DFT results

Formula & Space group & Case & Theory & Lattice constant a [Å] & Density [g/cm³] & Mean distance to the nearest neighbour [Å] & Shortest distance from Pd to its first shell of neighbours [Å] & Longest distance from Pd to its first shell of neighbours [Å] & Change in volume [%] & expt. \\
\hline
half-Heusler HfPdSn & F-43m & at 1.5 GPa & r²SCAN & 6.296 & 10.74 & 2.726 & 2.726 & 2.726 & -1.062 & HfPdSn (F-43m) at ambient pressure: a = 6.299 Å (diffraction) \\